First-principles data

Calculations on Rb₂PbCl₄ (C2/m, #12) with hybrid DFT (HSE06) (remark: doubtful: it relaxed to a cell whose proportions differ from the given one's by over 8%) yield an average volume per atom of 34 A^3/atom.
With DFT (r2SCAN), we obtain for RuPt6Ag3 (P3m1) an average volume per atom of 16 A^3/atom.
With r2SCAN+D3(BJ), we obtain for La₂SnBr₂ (R-3m, #166) an average volume per atom of 36 A^3/atom.
With DFT (r2SCAN), we obtain for In₃Ga₃N₃PAs₂ (P1, #1) (under 4.5 GPa) an average volume per atom of 18 A^3/atom.
With DFT (PBEsol), we obtain for MgTi₃Fe₄ (R-3m, #166) an average volume per atom of 13 A^3/atom.
With DFT (r2SCAN), we obtain for FeSi-type CoGe an average volume per atom of 12 A^3/atom.
Calculations on Ba₄Mg₃Zn (P4/mmm, #123) with hybrid DFT (HSE06) yield an average volume per atom of 40 A^3/atom.
Calculations on Sn₃SiO₈ (I-42m, #121) with hybrid DFT (HSE06) yield an average volume per atom of 10 A^3/atom.
Calculations on BaRu₃Cu₂ (P6/mmm, #191) with DFT (PBEsol) yield an average volume per atom of 17 A^3/atom.
Calculations on Fe₂Pt₇ (P-31m, #162) (+1.5% [0001] uniaxial strain) with MEAM (force field) yield an average volume per atom of 14 A^3/atom.
With r2SCAN+D3(BJ), we obtain for Hf2NbS3Te3 (P3m1) an average volume per atom of 25 A^3/atom.
Calculations on HfTi₃MoTe₁₀ (P3m1, #156) with rev-vdW-DF2 yield an average volume per atom of 27 A^3/atom.
Calculations on delafossite ScCuO₂ (R-3m, #166) (ε_biax = +1.5% in the (0001) plane) with TPSS yield an average volume per atom of 13 A^3/atom. As measured, unstrained ScCuO2 (R-3m) has a volume of 12.75 Å³/atom (diffraction).
With PET-OMat-S (machine-learned potential), we obtain for Mn₃WO₆ (R-3, #148) (-0.5% [11-20] uniaxial strain) (remark: not the ground state) an average volume per atom of 13 A^3/atom. In experiments on unstrained Mn3WO6 (R-3), the volume is 11.96 Å³/atom (diffraction).
With rev-vdW-DF2, we obtain for Al2TeSe (P3m1) an average volume per atom of 28 A^3/atom.
Calculations on Mg₄Nb₄FeRu₃Ni₄ (P-43m, #215) with SG4 yield an average volume per atom of 14 A^3/atom.
Calculations on Rh3Co2 (R-3m) with MACE-MPA-0 (machine-learned potential) yield an average volume per atom of 13 A^3/atom.
Calculations on RbMgCrI₆ (P312, #149) with hybrid DFT (HSE06) yield an average volume per atom of 43 A^3/atom.
With DFT (PBEsol), we obtain for Nb₈Ag (I4/mmm, #139) an average volume per atom of 17 A^3/atom.
Calculations on Pt2ZnAl2 (P-3m1) (at 8 GPa) with DFT (r2SCAN) yield an average volume per atom of 15 A^3/atom.
With hybrid DFT (HSE06), we obtain for Ga₆AlN₂As₅ (Cm, #8) (-3.6% [010] uniaxial strain) an average volume per atom of 19 A^3/atom.
With DFT (PBEsol), we obtain for CaFeIrGe₂ (I-4m2, #119) an average volume per atom of 17 A^3/atom.
With DFT (PBEsol), we obtain for hcp Al (P6₃/mmc, #194) (remark: doubtful: the k-mesh, or the interpolation on it, may be too coarse) an average volume per atom of 16 A^3/atom. As measured, Al (Fm-3m) has a volume of 16.41 Å³/atom (diffraction).
With PET-OMat-S (machine-learned potential), we obtain for Mg₃Hg₂STe₄ (R3m, #160) (+3% [1-100] uniaxial strain) an average volume per atom of 33 A^3/atom.